Simulation summary

According to HSE06, Sn2OF2 [C2/m, No. 12] has a calculated minimum direct band gap of 3.460 eV.
At the PBE+D3+SOC level, Ga3Al2P5 [Imm2, No. 44] shows a calculated minimum direct band gap of 1.712 eV.
At the r2SCAN+D3(BJ) level, In2PI [R3m] (at 1 GPa) shows a calculated minimum direct band gap of 1.411 eV.
According to GFN1-xTB (tight binding), SnGeSi6 [Cm, No. 8] (+0.8% equibiaxial strain in (010)) (remark: doubtful: the gap is so narrow that the bands may be crossed or inverted) has a calculated minimum direct band gap of 0.284 eV.
At the HSE06 level, SiGe [Cm, No. 8] shows a calculated minimum direct band gap of 1.605 eV.
At the r2SCAN0 level, Sc7GaN8 [C2/m, No. 12] shows a calculated minimum direct band gap of 3.081 eV.
Measurements on MgZnO2 (alloy, P63mc) find a band gap of 4.5 eV (film). According to LDA, MgZnO2 [P-4m2, No. 115] has a calculated minimum direct band gap of 2.043 eV.
According to LDA, Tl2SnCl6 [Fm-3m, No. 225] (+1.6% equibiaxial strain in (110)) has a calculated minimum direct band gap of 2.236 eV.
In experiments on unstrained SiO2 (P42/mnm), the optical gap is 8.75 eV (single crystal, 290 K, optical absorption threshold). According to PBEsol, SiO2 [P6422] (+1.6% biaxial strain in the (0001) plane, other dimensions held) has a calculated minimum direct band gap of 5.616 eV.
At the HSE06@PBE level, ZrSi5N8 [I-4, No. 82] ((001) plane strained biaxially by +1.5%, remaining dimensions unchanged) shows a calculated minimum direct band gap of 4.703 eV.
According to HSE06@PBE, SnSi2Ge3 [Cc, No. 9] has a calculated minimum direct band gap of 1.106 eV.
At the GFN1-xTB (tight binding) level, W2SSe3 [Pmn21] (-1.5% biaxial strain in the (001) plane) shows a calculated minimum direct band gap of 1.459 eV.
At the rev-vdW-DF2 level, Sc2Ge2Te5 [P-3m1, No. 164] (under uniaxial strain of +1% in the [11-20] direction, other dimensions fixed) shows a calculated minimum direct band gap of 0.770 eV.
In the lab, Si (Fd-3m) shows a smallest direct gap of 3.4 eV (diamond, approximate). At the PBE0 level, diamond cubic Si [Fd-3m] shows a calculated minimum direct band gap of 4.007 eV.
According to PBEsol, zinc-blende SnC (uniaxial strain ∥ [110]: +0.8%) has a calculated minimum direct band gap of 0.750 eV.
Measurements on BN (hexagonal (h-BN), P63/mmc) find a smallest direct gap of 6.45 eV (film, doped, 300 K, photocurrent excitation spectroscopy). At the HSE06 level, h-BN [P63/mmc] shows a calculated minimum direct band gap of 4.864 eV.
According to HSE06@PBE, In2Ga3Al3N8 [Pm] (+3.38% shear strain between [001] and [010]) has a calculated minimum direct band gap of 2.083 eV.
Experiment gives unstrained Cd0.5Ca0.5O (alloy, Fm-3m) an optical gap of 2.83 eV. According to LDA, CaCdO2 [P4/mmm] (+1.2% biaxial strain in the (001) plane) has a calculated minimum direct band gap of 1.371 eV.
In experiments on Ga0.25Al0.75As (alloy, F-43m), the smallest direct gap is 2.42 eV (300 K, Schottky barrier photoresponse). According to B3LYP, GaAl3As4 [Pm, No. 6] has a calculated minimum direct band gap of 2.246 eV.
According to HSEsol, ScInO3 [R3c, No. 161] (-1% equibiaxial strain in (10-10)) has a calculated minimum direct band gap of 4.392 eV.
According to WC, CaAl2ZrO6 [R32, No. 155] (at p = 4.5 GPa) has a calculated minimum direct band gap of 3.758 eV.
According to PBE, a nanosheet of Zr2SnPtSe8 has a calculated minimum direct band gap of 0.366 eV.
At the HSE06 level, CdIn2Se2Te2 [C2, No. 5] (uniaxial strain ∥ [100]: +3%) shows a calculated minimum direct band gap of 1.368 eV.
According to r2SCAN0, FeAsCl [Pmn2_1, No. 31] has a calculated minimum direct band gap of 2.610 eV.